Computed values

At the evGW0@r2SCAN level, Zn$_{4}$As$_{2}$IBr (I$\bar{4}$) (+0.8% biaxial strain parallel to (100)) shows a theoretical E$_{g}$^dir of 2.460 eV.
According to LDA, AgGaSSe (C2/m) (on the lattice of InGaSSe) has a DOS near E$_{F}$ (about ±0.2 eV) of 0.500 states/eV per atom.
At the HSE06 level, the strontium platinum hydride Sr$_{2}$PtH$_{4}$ (I4/mmm) (+2% biaxial strain parallel to (001)) shows a theoretical band gap of 1.46 eV.
According to r2SCAN+rVV10, YInBr6 (C2) (remark: doubtful) has a hole effective mass (harmonic mean over directions) of 1.493 m₀.
At the r2SCAN+SOC level, the copper silver silicide Cu$_{5}$AgSi (P4/mmm) shows a cell volume per atom of 13.3 Å³ per atom.
At the AM05 level, AlGa$_{3}$AsSb$_{3}$ (Pmm2) shows a ΔH$_{f}$ of -0.17 eV/atom.
According to PET-MAD-S 1.6 (machine-learned potential), Tl$_{4}$LiBr$_{3}$I$_{2}$ (C2/m) has a lowest zone-center optical phonon frequency (negative if imaginary) of -121.7 cm-1.
At the PET-OMat-S (machine-learned potential) level, Y3In (P4/mmm) shows a Hill shear modulus of 21.43 GPa, a Young's modulus (Voigt–Reuss–Hill average) of 55.25 GPa, an elastic stiffness coefficient c$_{11}$ of 66.03 GPa, an elastic stiffness coefficient c$_{12}$ of 22.09 GPa, an elastic stiffness coefficient c$_{13}$ of 40.97 GPa and an elastic stiffness coefficient c$_{33}$ of 54.02 GPa.
At the rVV10 level, NiO$_{2}$F$_{2}$ (P$\bar{1}$) (-1.2% uniaxial deformation along [010]) shows a cell volume per atom of 11.3 Å³ per atom.
At the PBEsol+SOC level, intermetallic BaNi (P6$_{3}$/mmc) shows a DOS near E$_{F}$ (about ±0.2 eV) of 0.805 states/eV per atom.
At the r²SCAN level, hafnium indium carbide MAX phase (at 4 GPa) shows a phonon-induced electrical resistivity parallel to the basal plane at 300 K of 8.705 μΩ-cm, a ρ$_{c}$ (phonon-limited, 300 K) of 42.30 μΩ-cm, a λ$_{e}$-ph of 0.170 and an electron mean free path (EMFP) at 300 K of 16.65 nm. As measured, Hf2InC (211 MAX phase, P63/mmc) at ambient pressure has a resistivity of 55 μΩ cm (300 K). As measured, Hf2InC (P63/mmc) at ambient pressure has a resistivity of 20 μΩ cm (polycrystal, 295 K).
According to PBEsol, ZrVCN (R$\bar{3}$m) (constrained to the VTiCN lattice) has a mean nearest-neighbour (NN) spacing of 2.063 Å and an average distance from the Zr site to its 6 nearest neighbors of 2.168 Å.